Computed values

Calculations on H2SiO2 (space group P6122) with r2SCAN yield an energy of formation of -1.79 eV per atom.

With r2SCAN+rVV10, we obtain for Rb3MoBr6 (space group No. 182) a volume of 43.3 Å³ per atom.

With r2SCAN0, we obtain for Cs2LiF3 (space group No. 63) a calculated band gap of 8.71 eV.

With r2SCAN+rVV10, we obtain for NdPt2B2C (space group No. 139) a density of 11.95 g/cm³, an energy above competing phases of 10 meV/atom and a states at Fermi level of 0.35 per eV per atom.

With r2SCAN, we obtain for Ta2W5C2 (space group No. 139) a net moment of 0.00 μB per atom.

With r2SCAN, we obtain for AcBr3 (space group No. 176) an energy of formation of -2.40 eV per atom.

With r2SCAN, we obtain for K3AlP2 (space group No. 72) a volume of 28.9 Å³ per atom. Experiment gives K3AlP2 (P-1) a volume of 29.67 Å³/atom (diffraction).

Calculations on Li2PtI6 (space group No. 162) with r2SCAN+rVV10 yield a density of 5.83 g/cm³, an energy above competing phases of 144 meV/atom and a cohesive energy of 2.59 eV/atom.

Calculations on LiSrP (space group No. 187) with r2SCAN+rVV10 yield an energy of formation of -1.07 eV per atom.

With rev-vdW-DF2, we obtain for Nb2CBr2 (space group No. 164) a volume of 18.6 Å³ per atom.

With r2SCAN, we obtain for GdCu (space group No. 221) a density of 8.63 g/cm³, an energy above competing phases of 13 meV/atom, a cohesive energy of 4.12 eV/atom and a states at Fermi level of 0.51 per eV per atom.

With r2SCAN, we obtain for AgSi2P3 (space group No. 44) a volume of 19.4 Å³ per atom.